First-principles data

Within r2SCAN meta-GGA, CuGa2 (space group Fm-3m) is found to have a volume of 15.8 Å³ per atom. Measurements on CuGa2 (P4/mmm) find a volume of 15.59 Å³/atom (diffraction).
Rb3NbF7 (space group Cm) was studied in r2SCAN meta-GGA, where its volume equals 19.6 Å³ per atom.
Within r2SCAN meta-GGA, La7ScAl8O24 (space group Pm-3m) is found to have a volume of 10.7 Å³ per atom.
CdCr4Se8 (space group F-43m) was studied in r2SCAN meta-GGA, where its volume equals 22.4 Å³ per atom.
Within r²SCAN+rVV10, Ba2CeGaS5 (space group Cmc21) is found to have a volume of 26.9 Å³ per atom.
BaMg2Ni (space group Cmcm) was studied in r2SCAN meta-GGA, where its volume equals 26.1 Å³ per atom.
Within r²SCAN+rVV10, LaGaSe2 (space group Pmc21) is found to have a volume of 24.7 Å³ per atom.
Within r²SCAN+rVV10, Li2PoO3 (space group Cmme) is found to have a volume of 14.6 Å³ per atom.
Within r2SCAN meta-GGA, TiW (space group Amm2) is found to have a volume of 16.1 Å³ per atom.
Yb2MgS4 thiospinel was studied in r2SCAN meta-GGA, where its volume equals 23.8 Å³ per atom. When it is measured, the volume is 23.49 Å³/atom (diffraction).
Na2BiScO4 (space group P2/m) was studied in r2SCAN meta-GGA, where its volume equals 13.3 Å³ per atom.
Ba3Ta2N5F2 (space group I4/mmm) was studied in r2SCAN meta-GGA, where its volume equals 16.2 Å³ per atom.
Within r2SCAN meta-GGA, Fe2Te3Se (space group Pm) is found to have a volume of 23.8 Å³ per atom.
Within r2SCAN meta-GGA, LiPaCSe (space group R-3m) is found to have a volume of 18.1 Å³ per atom.
Within r²SCAN+rVV10, CsNaHgS2 (space group Cmme) is found to have a volume of 29.5 Å³ per atom.
Within r²SCAN+rVV10, C9H8O4 (space group P-1) is found to have a volume of 9.4 Å³ per atom. In experiments on it, the volume is 10.05 Å³/atom (150 K, diffraction).
KZn(HSO4)(SO4)·2H2O (space group P1) was studied in r2SCAN meta-GGA, where its volume equals 10.8 Å³ per atom.
Rb2AcPuS4 (space group P2/m) was studied in r²SCAN+rVV10, where its volume equals 30.5 Å³ per atom.
Within r²SCAN+rVV10, Na3AcSb2Se6 (space group C2/m) is found to have a volume of 26.9 Å³ per atom.
MnNi12Sn3 (space group P4/mmm) was studied in r2SCAN meta-GGA, where its volume equals 12.2 Å³ per atom.
Within r2SCAN meta-GGA, Li4P3 (space group Pnma) is found to have a volume of 15.7 Å³ per atom.
Within r²SCAN+rVV10, Rb5TaS4F2 (space group Amm2) is found to have a volume of 31.4 Å³ per atom.
CaPd3As (space group Imma) was studied in r2SCAN meta-GGA, where its volume equals 18.6 Å³ per atom.
Within r²SCAN+rVV10, Tl3LaTb2Te6 (space group C2/m) is found to have a volume of 35.2 Å³ per atom.
Within r²SCAN+U, Cu3B2P2O9(HPO4)(OH)2 (space group Cc) is found to have a volume of 9.6 Å³ per atom.
Within r2SCAN meta-GGA, NbNi4Rh (space group F-43m) is found to have a volume of 12.0 Å³ per atom.
SrAuZn2Si (space group Imm2) was studied in r2SCAN meta-GGA, where its volume equals 19.8 Å³ per atom.
Cs2PuCl6 (space group Fm-3m) was studied in r²SCAN+U, where its volume equals 33.9 Å³ per atom. Experiment gives Cs2PuCl6 (P-3m1) a volume of 32.26 Å³/atom (diffraction).
Pt2AuSn6 (space group P-31m) was studied in r2SCAN meta-GGA, where its volume equals 25.0 Å³ per atom.
La2CuNiO6 (space group R-3) was studied in r²SCAN+U, where its volume equals 11.4 Å³ per atom.
TlEu2Se3 (space group Immm) was studied in r²SCAN+rVV10, where its volume equals 28.9 Å³ per atom.
Ba3Ni2NpO9 (space group P-3m1) was studied in r²SCAN+U, where its volume equals 13.5 Å³ per atom.